In experiments on Pb5Ge3O11 (P3), the volume is 16.76 Å³/atom (diffraction). Within revTPSS, Pb₅Ge₃O₁₁ (space group P3, No. 143) is found to have a cell volume per atom of 17 Å³ per atom.

Experiment gives AgF (Fm-3m) a volume of 14.89 Å³/atom (diffraction). rock-salt AgF (space group Fm-3m) was studied in DFT-r2SCAN, where its cell volume per atom equals 15 Å³ per atom.

Experimentally, Cu2MnAl (Fm-3m) has a volume of 13.17 Å³/atom (diffraction). L21 Cu₂MnAl was studied in MS2, where its cell volume per atom equals 13 Å³ per atom.

When Cs2CdGe3Se8 (P212121) is measured, the volume is 31.10 Å³/atom (293 K, diffraction). Cs₂CdGe₃Se₈ (space group P2₁2₁2₁, No. 19) was studied in DFT-r2SCAN, where its cell volume per atom equals 33 Å³ per atom.

Experimentally, Fe3Al2Si3O12 (Ia-3d) has a volume of 9.51 Å³/atom (diffraction). Fe3Al2Si3O12 (space group Ia-3d) was studied in AM05, where its cell volume per atom equals 10 Å³ per atom.

Experiment gives SiP2O7 (P21/c) a volume of 10.88 Å³/atom (diffraction). SiP₂O₇ (space group Pa3̄, No. 205) was studied in r2SCAN+rVV10, where its cell volume per atom equals 11 Å³ per atom.

In the lab, Cs4PbBr6 (R-3c) shows a volume of 42.84 Å³/atom (diffraction). zero-dimensional perovskite Cs₄PbBr₆ was studied in r2SCAN-L, where its cell volume per atom equals 43 Å³ per atom.

In the lab, Pd3Sn (Pm-3m) shows a volume of 15.71 Å³/atom (diffraction). Within PET-OMATPES (a learned potential that was trained on r2SCAN), at its own relaxed structure and not DFT's, L12 Pd3Sn (space group Pm-3m) is found to have a cell volume per atom of 16 Å³ per atom.

Within PBE0, the lanthanum silver antimonide LaAgSb₂ (space group P4/nmm, No. 129) is found to have a cell volume per atom of 27 Å³ per atom.

Measurements on Re (P63/mmc) find a volume of 14.71 Å³/atom (diffraction). hcp Re was studied in vdW-DF-cx, where its cell volume per atom equals 15 Å³ per atom.

Measurements on CoB (Pnma) find a volume of 7.86 Å³/atom (diffraction). Within r2SCAN+rVV10, CoB (space group Pnma) is found to have a cell volume per atom of 8 Å³ per atom.

As measured, Cs2SO4 (Pnma) has a volume of 20.00 Å³/atom (diffraction). β-Cs₂SO₄ was studied in PBE+D3, where its cell volume per atom equals 21 Å³ per atom.

the rubidium carbide RbC₈ (space group Fddd, No. 70) was studied in BLYP, where its cell volume per atom equals 14 Å³ per atom.

Experimentally, CrN (Fm-3m) has a volume of 8.92 Å³/atom (diffraction). Within DFT-r2SCAN, rock salt CrN is found to have a cell volume per atom of 9 Å³ per atom.

When HgCl (I4/mmm) is measured, the volume is 27.35 Å³/atom (diffraction). Within DFT-r2SCAN, calomel (HgCl) is found to have a cell volume per atom of 28 Å³ per atom.

Measurements on LiAlSi2O6 (C2/c) find a volume of 9.73 Å³/atom (293 K, diffraction). Within DFT-HSE06, spodumene (LiAlSi₂O₆) is found to have a cell volume per atom of 10 Å³ per atom.

Measurements on CsHoZnTe3 (Cmcm) find a volume of 35.31 Å³/atom (153 K, diffraction). the cesium holmium zinc telluride CsHoZnTe₃ (space group Cmcm, No. 63) was studied in HSE06+D3, where its cell volume per atom equals 33 Å³ per atom.

In experiments on ScIr (Pm-3m), the volume is 16.48 Å³/atom (diffraction). Within optB88-vdW, B2 ScIr is found to have a cell volume per atom of 17 Å³ per atom.

Measurements on CsLu7S11 (Cmce) find a volume of 25.13 Å³/atom (293 K, diffraction). Within HSEsol, the cesium lutetium sulfide CsLu₇S₁₁ (space group Cmce, No. 64) is found to have a cell volume per atom of 25 Å³ per atom.

Experiment gives PdGa (P213) a volume of 14.68 Å³/atom (295 K, diffraction). PdGa (space group P213) was studied in revTPSS, where its cell volume per atom equals 14 Å³ per atom.

When LaOCl (P4/nmm) is measured, the volume is 19.46 Å³/atom (diffraction). tetragonal LaOCl (space group P4/nmm) was studied in B3LYP, where its cell volume per atom equals 20 Å³ per atom.

Measurements on PdSn2 (I41/acd) find a volume of 21.37 Å³/atom (diffraction). alpha-PdSn₂ was studied in PBE0, where its cell volume per atom equals 22 Å³ per atom.

Measurements on La2ZrS5 (Pnma) find a volume of 21.71 Å³/atom (100 K, diffraction). the lanthanum zirconium sulfide La₂ZrS₅ (space group Pnma, No. 62) was studied in r2SCAN+D3, where its cell volume per atom equals 22 Å³ per atom.

Measurements on NiGa (Pm-3m) find a volume of 12.02 Å³/atom (diffraction). B2 NiGa (space group Pm-3m) was studied in PET-OMat (a learned potential that was trained on PBE), at its own relaxed structure and not DFT's, where its cell volume per atom equals 12 Å³ per atom.